At the DFT-PBEsol level, SrRuRhSi2 (strontium ruthenium rhodium silicide) (I-4m2) shows a lowest q = 0 optical phonon frequency ν_opt (minus sign if imaginary) of 137.5 cm⁻¹, a ρph(300 K) in the ab plane of 24.45 uOhm cm, a phonon-limited electrical resistivity ρc at 300 K of 13.09 uOhm cm, a λe-ph of 0.272 and a mean free path of electrons at 300 K of 8.918 nm.
At the DFT-r2SCAN level, W4La2SiGe3C2 (I4mm) (+0.8% uniaxial strain along [110]) shows a density of states within about 0.4 eV of the Fermi energy of 0.403 states/eV per atom, a strain energy per atom of 1.241 meV per atom and a uniaxial stress σ (positive in tension) of 2.977 GPa.
At the PET-OMat-S (machine-learned potential) level, Fe8Co2SnSi (I4/mmm) shows a volume per atom of 12.0 Å3/atom.
According to vdW-DF-cx, intermetallic ScAl2 (P63/mmc) has a theoretical Eg of 0.00 eV. Measurements on ScAl2 (C15 (Cu2Mg type), Fd-3m) find a band gap of 0 eV (a metal, no gap).
According to DFT-r2SCAN, intermetallic RuSn2 (I4/mcm) has a volume per atom of 19.6 Å3/atom. Measurements on it find a volume of 19.37 Å³/atom (diffraction).
According to HISS, Cd4SSe3 (R3m) (+2% biaxial strain in the (0001) plane, other dimensions held) has a theoretical Eg of 1.89 eV.
According to vdW-DF2, intermetallic HfCuGa (Immm) has a density of states within about 0.2 eV of the Fermi energy of 0.646 states/eV per atom.
According to MS0, HfZrV2Ge2 (hafnium zirconium vanadium germanide) (I4mm) has a density of states within about 0.2 eV of the Fermi energy of 0.493 states/eV per atom.
According to DFT-HSE06, BaIrSiO6 (P312) (+1% uniaxial strain along [11-20]) (remark: doubtful) has a theoretical Eg of 0.95 eV.
According to SevenNet-0 (machine-learned potential), Al8P4As3Sb (P3m1) (-1.5% uniaxial strain along [11-20]) (remark: without LO-TO splitting) has a highest Γ-point phonon frequency of 414 cm⁻¹.
According to r2SCAN+SOC, Hf2MoPd (P4/mmm) has a density of states within about 0.2 eV of the Fermi energy of 0.662 states/eV per atom and an average Fermi velocity of 4.092 10⁵ m/s.
According to DFT-PBEsol, full-Heusler BiAuSr2 has a bulk modulus B of 41 GPa.